Relaxed structures from a DFT study of interstitial F in Bi2Se3 (R-3m)

They can include metastable forms and reference structures, such as a clean host or a free molecule. Learned potentials proposed many of the starting structures, and made any amorphous part.

A periodic cell (Bi38FSe57, charge +1), relaxed in r2SCAN+rVV10 with forces of up to 0.15 eV/Å left:
96
Lattice="-4.1447 9.5717 -9.76 -14.5063 3.5894 0 -4.1447 11.9646 9.76" pbc="T T T"
Se -4.155 9.581 -9.734
Bi -12.51 11.925 -7.857
Bi -6.237 8.389 -7.8
Bi -16.624 11.96 -7.818
Bi -8.435 11.925 -7.588
Se -4.158 7.16 -6.274
Se -10.457 10.608 -6.276
Se -14.529 10.738 -6.287
Se -16.614 14.374 -6.302
Se -12.612 14.365 -6.28
Se -6.227 10.736 -6.238
Se -8.99 13.95 -5.447
Se -10.317 13.216 -3.599
Se -6.242 5.959 -3.458
Se -16.632 9.537 -3.486
Se -12.4 9.516 -3.474
Se -8.299 9.567 -3.454
Se -4.174 9.582 -3.502
Se -6.161 13.149 -3.452
Se -14.495 13.151 -3.518
Se -16.558 16.76 -3.484
Se -10.331 5.971 -3.42
Se -12.405 16.844 -3.434
Se -8.252 16.811 -3.446
Bi -14.548 8.299 -1.977
Bi -12.519 11.901 -1.994
Bi -16.652 11.963 -1.987
Bi -12.422 4.794 -1.917
Bi -8.258 4.781 -1.855
Bi -4.158 4.782 -1.894
Bi -10.337 8.374 -1.89
Bi -6.208 8.353 -1.928
Bi -8.187 11.946 -1.901
Bi -14.471 15.541 -1.938
Bi -18.592 15.56 -1.924
Bi -6.176 15.573 -1.911
Bi -10.303 15.673 -1.884
Bi -16.549 19.142 -1.931
Bi -12.429 19.191 -1.894
Bi -8.248 19.197 -1.908
Se -14.337 10.857 -0.169
Se -4.136 7.227 -0.076
Se -10.383 3.579 0.022
Se -2.062 3.6 -0.024
Se -12.49 7.193 -0.02
Se -10.33 10.763 -0.004
Se -6.233 10.772 -0.033
Se -16.547 14.33 -0.023
Se -12.398 14.355 -0.049
Se -8.282 14.357 -0.02
Se -18.635 17.932 -0.011
Se -14.504 17.89 -0.024
Se -10.347 17.942 -0.004
Se -20.719 21.532 0.007
Se -16.597 21.534 0.016
Se -6.208 3.592 0.091
Se -8.179 7.119 0.109
Se -12.44 21.673 0.14
Bi -16.348 9.709 1.599
Bi -14.557 5.994 1.91
Bi -10.441 5.989 1.875
Bi -4.129 9.525 1.901
Bi -12.355 9.574 1.936
Bi -8.274 9.553 1.917
Bi -6.223 13.143 1.924
Bi -14.45 13.237 1.92
Bi -10.338 13.156 1.905
Bi -16.601 16.713 1.902
Bi -12.414 16.728 1.908
Bi -8.281 16.735 1.934
Bi -14.532 20.245 1.89
Bi -18.674 20.312 1.926
Bi -6.265 5.865 2.195
F -3.656 5.259 2.46
Se -14.559 8.435 3.386
Se -16.532 11.935 3.374
Se -18.652 15.52 3.447
Se -10.352 8.371 3.476
Se -6.195 8.387 3.501
Se -12.405 11.973 3.459
Se -8.281 11.964 3.461
Se -10.352 15.54 3.465
Se -6.221 15.529 3.478
Se -14.489 15.56 3.475
Se -16.589 19.091 3.456
Se -12.444 19.108 3.465
Se -14.486 10.776 6.292
Se -10.344 10.81 6.324
Se -6.221 10.787 6.322
Se -16.564 14.368 6.287
Se -12.416 14.368 6.33
Se -8.305 14.352 6.317
Se -18.663 17.899 6.267
Bi -14.489 13.16 7.837
Bi -10.355 13.199 7.9
Bi -6.227 13.173 7.863

A periodic cell (Bi20FSe30, charge +1), relaxed in HSE06 with forces of up to 0.24 eV/Å left:
51
Lattice="-10.3616 3.5894 0 -4.1447 -4.7858 -9.76 -6.217 -5.9823 9.76" pbc="T T T"
Bi -12.389 -2.377 -7.865
Bi -8.25 -2.349 -7.872
Se -10.332 -3.568 -6.388
Se -14.495 -3.565 -6.303
Se -6.218 -3.585 -6.341
Se -12.446 -0.007 -6.337
Se -16.585 -4.751 -3.463
Se -8.308 -4.774 -3.472
Se -6.272 -1.251 -3.46
Se -14.504 -1.182 -3.457
Se -10.4 -1.216 -3.477
Se -12.422 -4.731 -3.45
Bi -10.43 1.207 -1.974
Bi -18.609 -5.95 -1.919
Bi -14.484 -5.875 -1.945
Bi -10.364 -5.921 -1.885
Bi -6.225 -5.914 -1.938
Bi -12.424 -2.352 -1.893
Bi -8.336 -2.413 -1.925
Bi -4.165 -2.401 -1.923
Se -8.166 0.121 -0.186
Se -6.223 -3.549 -0.059
Se -4.052 0.086 -0.114
Se -16.572 -7.161 -0.025
Se -12.433 -7.143 -0.028
Se -14.531 -3.623 -0.02
Se -10.389 -3.566 0.038
Se -8.29 -7.039 0.083
Se -12.376 -0.028 0.055
Bi -5.989 -1.042 1.625
Bi -10.382 -8.419 1.873
Bi -16.609 -4.789 1.895
Bi -12.499 -4.806 1.882
Bi -2.024 -1.221 1.894
Bi -14.601 -1.142 1.873
Bi -8.422 -4.818 2.125
Bi -10.475 -1.345 2.238
F -7.983 -1.863 2.273
Se -14.523 -5.974 3.441
Se -4.169 -2.343 3.379
Se -10.446 -6.094 3.457
Se -6.245 -5.971 3.458
Se -12.662 -2.388 3.491
Se -8.985 -2.747 4.264
Se -10.247 -3.515 6.086
Se -8.285 -7.156 6.258
Se -14.571 -3.545 6.285
Se -6.125 -3.539 6.284
Bi -8.147 -4.755 7.748
Bi -12.609 -4.844 7.796
Se -6.239 -5.978 9.681

A periodic cell (Bi20FSe30, net moment 1 μB), relaxed in HSE06 with forces of up to 0.11 eV/Å left:
51
Lattice="-10.3616 3.5894 0 -4.1447 -4.7858 -9.76 -6.217 -5.9823 9.76" pbc="T T T"
Bi -8.289 -2.452 -7.924
Bi -12.412 -2.422 -7.85
Se -14.515 -3.565 -6.354
Se -10.34 -3.62 -6.352
Se -6.435 -3.732 -6.275
Se -12.168 -0.122 -6.214
F -4.141 -2.395 -4.886
Se -14.541 -1.461 -3.496
Se -6.466 -1.08 -3.549
Se -12.39 -4.858 -3.413
Se -16.562 -4.842 -3.388
Se -8.277 -4.825 -3.412
Se -10.388 -1.172 -3.432
Bi -4.159 -2.39 -2.545
Bi -18.656 -5.971 -1.879
Bi -14.465 -6.02 -1.872
Bi -10.34 -6.017 -1.863
Bi -12.429 -2.413 -1.918
Bi -8.326 -2.382 -1.921
Bi -6.252 -6.039 -1.844
Bi -10.355 1.257 -1.845
Se -6.173 -3.551 -0.126
Se -4.146 -0.054 -0.089
Se -12.512 0.005 -0.112
Se -16.578 -7.163 -0.005
Se -14.482 -3.598 -0.014
Se -10.378 -3.581 0.004
Se -8.282 -0.018 -0.004
Se -10.354 -10.716 0.078
Se -12.352 -7.184 0.099
Se -8.325 -7.219 0.117
Bi -8.25 -4.733 1.835
Bi -2.103 -1.218 1.823
Bi -16.534 -4.798 1.908
Bi -12.43 -4.768 1.906
Bi -14.519 -1.163 1.855
Bi -10.396 -1.159 1.865
Bi -6.202 -1.205 1.87
Bi -10.337 -8.379 2.564
Se -14.472 -6.01 3.422
Se -6.222 -5.943 3.403
Se -4.151 -2.408 3.403
Se -12.471 -2.326 3.401
Se -8.295 -2.335 3.377
Se -10.317 -5.711 3.495
Se -8.069 -7.041 6.268
Se -14.523 -3.556 6.345
Se -10.341 -3.615 6.35
Se -6.208 -3.578 6.351
Bi -12.449 -4.758 7.838
Bi -8.252 -4.769 7.929

A periodic cell (Bi20FSe30, charge -1), relaxed in HSE06:
51
Lattice="-10.3616 3.5894 0 -4.1447 -4.7858 -9.76 -6.217 -5.9823 9.76" pbc="T T T"
Bi -8.284 -2.447 -7.929
Bi -12.413 -2.417 -7.845
Se -14.525 -3.579 -6.355
Se -10.344 -3.623 -6.351
Se -6.436 -3.724 -6.29
Se -12.176 -0.119 -6.23
F -4.144 -2.394 -4.888
Se -14.575 -1.462 -3.488
Se -6.459 -1.082 -3.536
Se -16.574 -4.834 -3.39
Se -12.41 -4.838 -3.421
Se -8.302 -4.825 -3.4
Se -10.384 -1.171 -3.406
Bi -4.176 -2.399 -2.527
Bi -18.664 -5.966 -1.877
Bi -14.465 -6.011 -1.869
Bi -10.358 -6.006 -1.86
Bi -12.445 -2.405 -1.914
Bi -8.323 -2.38 -1.904
Bi -6.263 -6.033 -1.834
Bi -10.359 1.252 -1.839
Se -6.133 -3.537 -0.125
Se -4.141 -0.063 -0.098
Se -12.493 0.019 -0.105
Se -16.591 -7.171 -0.01
Se -14.481 -3.603 -0.008
Se -10.378 -3.576 -0.001
Se -8.27 -0.009 0.002
Se -10.358 -10.708 0.088
Se -12.369 -7.198 0.095
Se -8.363 -7.232 0.117
Bi -8.235 -4.737 1.825
Bi -2.105 -1.219 1.827
Bi -16.536 -4.798 1.895
Bi -12.415 -4.775 1.903
Bi -14.504 -1.176 1.852
Bi -10.393 -1.169 1.862
Bi -6.197 -1.213 1.868
Bi -10.323 -8.371 2.548
Se -14.475 -6.01 3.396
Se -6.198 -5.945 3.394
Se -4.147 -2.417 3.413
Se -12.449 -2.343 3.412
Se -8.287 -2.345 3.382
Se -10.283 -5.711 3.481
Se -8.069 -7.049 6.283
Se -14.517 -3.556 6.34
Se -10.336 -3.6 6.348
Se -6.207 -3.568 6.338
Bi -12.448 -4.764 7.836
Bi -8.249 -4.765 7.924

A periodic cell (Bi20FSe30, charge +1), relaxed in DD-RSH-CAM with forces of up to 0.25 eV/Å left:
51
Lattice="-10.3616 3.5894 0 -4.1447 -4.7858 -9.76 -6.217 -5.9823 9.76" pbc="T T T"
Bi -12.392 -2.375 -7.857
Bi -8.253 -2.352 -7.864
Se -10.338 -3.572 -6.373
Se -14.493 -3.565 -6.286
Se -6.216 -3.583 -6.327
Se -12.444 -0.004 -6.319
Se -16.587 -4.755 -3.477
Se -8.309 -4.779 -3.489
Se -12.426 -4.736 -3.462
Se -14.505 -1.183 -3.471
Se -10.403 -1.219 -3.494
Se -6.271 -1.25 -3.473
Bi -10.43 1.207 -1.984
Bi -18.612 -5.948 -1.923
Bi -14.487 -5.876 -1.945
Bi -10.364 -5.924 -1.892
Bi -6.226 -5.917 -1.946
Bi -12.425 -2.354 -1.899
Bi -8.337 -2.413 -1.934
Bi -4.164 -2.401 -1.928
Se -8.17 0.122 -0.19
Se -6.226 -3.552 -0.059
Se -4.057 0.08 -0.107
Se -16.573 -7.162 -0.023
Se -12.434 -7.144 -0.026
Se -14.533 -3.621 -0.019
Se -10.387 -3.566 0.034
Se -8.289 -7.04 0.081
Se -12.374 -0.027 0.054
Bi -6.01 -1.05 1.633
Bi -10.378 -8.415 1.878
Bi -16.609 -4.786 1.901
Bi -12.495 -4.803 1.888
Bi -2.029 -1.222 1.903
Bi -14.596 -1.143 1.879
Bi -8.417 -4.807 2.127
Bi -10.458 -1.343 2.237
F -7.983 -1.856 2.269
Se -4.178 -2.343 3.396
Se -10.441 -6.087 3.469
Se -14.522 -5.972 3.454
Se -6.243 -5.968 3.472
Se -12.65 -2.382 3.503
Se -8.974 -2.74 4.268
Se -10.245 -3.516 6.076
Se -8.289 -7.154 6.243
Se -14.566 -3.548 6.273
Se -6.131 -3.545 6.271
Bi -12.602 -4.842 7.791
Bi -8.151 -4.758 7.752
Se -6.239 -5.981 9.683

A periodic cell (Bi20FSe30, net moment 1 μB), relaxed in DD-RSH-CAM with forces of up to 0.20 eV/Å left:
51
Lattice="-10.3616 3.5894 0 -4.1447 -4.7858 -9.76 -6.217 -5.9823 9.76" pbc="T T T"
Bi -8.288 -2.451 -7.919
Bi -12.413 -2.42 -7.844
Se -6.436 -3.731 -6.257
Se -14.515 -3.564 -6.339
Se -10.339 -3.618 -6.338
Se -12.166 -0.121 -6.196
F -4.141 -2.395 -4.886
Se -6.468 -1.081 -3.567
Se -14.542 -1.463 -3.514
Se -12.391 -4.858 -3.426
Se -16.562 -4.842 -3.402
Se -8.277 -4.826 -3.427
Se -10.387 -1.174 -3.445
Bi -4.159 -2.39 -2.561
Bi -18.655 -5.971 -1.884
Bi -14.465 -6.02 -1.876
Bi -10.34 -6.016 -1.868
Bi -12.429 -2.412 -1.924
Bi -8.324 -2.383 -1.926
Bi -6.251 -6.039 -1.849
Bi -10.357 1.256 -1.85
Se -6.171 -3.55 -0.126
Se -4.147 -0.056 -0.089
Se -12.514 0.005 -0.112
Se -16.578 -7.164 -0.005
Se -14.482 -3.598 -0.013
Se -10.378 -3.581 0.003
Se -8.283 -0.017 -0.004
Se -10.353 -10.714 0.078
Se -12.35 -7.186 0.1
Se -8.327 -7.219 0.117
Bi -8.251 -4.733 1.84
Bi -2.102 -1.217 1.829
Bi -16.536 -4.797 1.913
Bi -12.429 -4.769 1.911
Bi -14.519 -1.163 1.86
Bi -10.396 -1.159 1.869
Bi -6.202 -1.205 1.875
Bi -10.337 -8.379 2.58
Se -14.473 -6.008 3.436
Se -6.222 -5.943 3.417
Se -4.15 -2.407 3.417
Se -12.471 -2.326 3.414
Se -8.296 -2.334 3.391
Se -10.317 -5.709 3.513
Se -8.068 -7.042 6.25
Se -14.525 -3.558 6.331
Se -10.341 -3.615 6.336
Se -6.209 -3.58 6.338
Bi -12.449 -4.76 7.832
Bi -8.253 -4.77 7.924

A periodic cell (Bi20FSe30, charge -1), relaxed in DD-RSH-CAM:
51
Lattice="-10.3616 3.5894 0 -4.1447 -4.7858 -9.76 -6.217 -5.9823 9.76" pbc="T T T"
Bi -8.286 -2.445 -7.925
Bi -12.413 -2.419 -7.845
Se -6.449 -3.733 -6.267
Se -14.52 -3.583 -6.341
Se -10.351 -3.624 -6.338
Se -12.172 -0.122 -6.21
F -4.142 -2.393 -4.888
Se -6.466 -1.078 -3.555
Se -14.57 -1.475 -3.514
Se -16.578 -4.832 -3.407
Se -12.412 -4.838 -3.432
Se -8.31 -4.826 -3.419
Se -10.377 -1.181 -3.422
Bi -4.171 -2.398 -2.581
Bi -18.658 -5.962 -1.882
Bi -14.471 -6.011 -1.876
Bi -10.355 -6.005 -1.864
Bi -12.439 -2.405 -1.917
Bi -8.325 -2.386 -1.903
Bi -6.27 -6.029 -1.84
Bi -10.359 1.249 -1.844
Se -6.131 -3.54 -0.124
Se -4.137 -0.06 -0.088
Se -12.485 0.016 -0.106
Se -16.593 -7.166 -0.009
Se -14.485 -3.598 -0.012
Se -10.375 -3.582 0.004
Se -8.268 -0.012 -0.001
Se -10.362 -10.711 0.078
Se -12.377 -7.196 0.096
Se -8.365 -7.229 0.113
Bi -8.23 -4.742 1.83
Bi -2.099 -1.221 1.825
Bi -16.537 -4.794 1.893
Bi -12.42 -4.774 1.907
Bi -14.505 -1.174 1.856
Bi -10.389 -1.171 1.87
Bi -6.2 -1.217 1.872
Bi -10.328 -8.371 2.603
Se -14.482 -6.001 3.413
Se -6.19 -5.944 3.411
Se -4.145 -2.414 3.42
Se -12.448 -2.342 3.424
Se -8.282 -2.348 3.397
Se -10.286 -5.697 3.507
Se -8.059 -7.042 6.26
Se -14.511 -3.556 6.33
Se -10.337 -3.596 6.333
Se -6.209 -3.571 6.333
Bi -12.445 -4.759 7.835
Bi -8.255 -4.764 7.927
